crystal	symmetry	system	theory	remark	result	experiment
Hf2NbGeO8	Cmmm	-	GGA-PBEsol	-	bulk modulus B_0 193 GPa	-
Au6InSb	Pmm2	+1.5% uniaxial strain along [100]	r²SCAN	doubtful: the k-mesh, or the interpolation on it, may be too coarse	density of electronic states g(E) within roughly 0.2 eV on either side of the Fermi level 0.284 states/eV per atom	-
Mn4Co2GaSi	P-4m2	-1.2% biaxial strain in the (001) plane	PET-OMat-S (machine-learned potential)	-	E_strained − E_unstrained 2.826 meV/atom; mean in-plane stress σ_∥ (positive = tensile) -3.308 GPa	-
Rb2FeSe2	Ibam	-	r²SCAN+rVV10	-	net magnetization 0.80 Bohr magnetons per atom	-
IrCo2PdGa4	R-3m	-	DFT-LDA	-	density of electronic states g(E) within roughly 0.2 eV on either side of the Fermi level 0.555 states/eV per atom; spin polarisation near the Fermi level -6.07 %; largest atomic spin magnetic moment 0.563 Bohr magnetons	-
Sr2BiSbO6	R-3	-	MACE-MPA-0 (machine-learned potential)	-	c44 36.23 GPa; ν (Hill average) 0.337; longitudinal wave velocity of the polycrystalline aggregate 5.167 km/s; v_t (polycrystal) 2.563 km/s; θ_D from the mean sound velocity 344.9 K	-
CrRh	Amm2	-	GGA-PBEsol	-	bulk modulus B_0 283 GPa	-
Pd3InSn2	P6/mmm	P6/mmm order with 30% unlike pairs	BLYP	doubtful: it includes the strain energy of another functional's geometry	configurational energy relative to the ordered P6/mmm structure containing 60% unlike pairs 26.83 meV/atom	-
Al8Sb7As	Fmm2	-	HSE	-	calculated smallest valence-to-conduction band gap at the same k-point 1.710 eV; hole conductivity effective mass (directional harmonic mean) 0.202 m_e	-
GePb2C2Sn	I-4m2	-	r²SCAN	-	atomic volume 22.0 Å^3/atom	-
chi-WCo3	-	+2.4% biaxial strain in the (0001) plane, other dimensions held	GGA-PBEsol	-	net magnetization 0.21 Bohr magnetons per atom	-
BaAu3Cu2	P6/mmm	on the lattice of BaPt3Cu2	GGA-PBEsol	-	density of electronic states g(E) within roughly 0.2 eV on either side of the Fermi level 0.373 states/eV per atom; VRH shear modulus G 53.25 GPa; E_Hill 143.7 GPa; c11 230.2 GPa; c12 121.2 GPa; c13 120.8 GPa	-
SiN2	Pa-3	+2.4% biaxial strain in the (001) plane	GFN1-xTB (tight binding)	-	atomic volume 8.0 Å^3/atom	-
Ba6MgAg	I4/mmm	-	GGA-PBEsol	-	atomic volume 46.9 Å^3/atom	-
lead dioxide	I4_1/amd	+3% biaxial strain in the (100) plane	GGA-PBEsol	-	calculated band gap E_g 0.00 eV	unstrained PbO2 (β, P42/mnm): optical gap 1.7 eV
Nb4Mn4Ru4Al3Ga	P-43m	-	MS-PBEl	-	density of electronic states g(E) within roughly 0.4 eV on either side of the Fermi level 0.488 states/eV per atom; spin polarisation near the Fermi level -82.50 %; largest atomic spin magnetic moment 1.081 Bohr magnetons	-
barium selenide	P6_3/mmc	-	GGA-PBEsol	-	atomic volume 42.9 Å^3/atom	BaSe (Fm-3m): volume 35.94 Å³/atom (diffraction)
Mg7NiO8	P4/mmm	-	HSE	-	calculated band gap E_g 3.53 eV	-
CrB3	R-3m	-	TM	-	atomic volume 7.8 Å^3/atom	-
Hf4MoN4	I4/m	-	HSE	-	ΔE_f -1.48 eV/atom	-
Nb3C2	Cmcm	-	HSE	-	ΔE_f -0.58 eV/atom	-
AgIn	P4mm	started as Cmm2	r²SCAN	-	atomic volume 20.9 Å^3/atom	-
C6H14Cl4CoSb2	P2_1/c	-	r²SCAN+rVV10	-	calculated band gap E_g 2.15 eV	-
NaGaPH	P6_3mc	-	WC	doubtful: it includes the strain energy of another functional's geometry	ΔE_f -0.36 eV/atom	-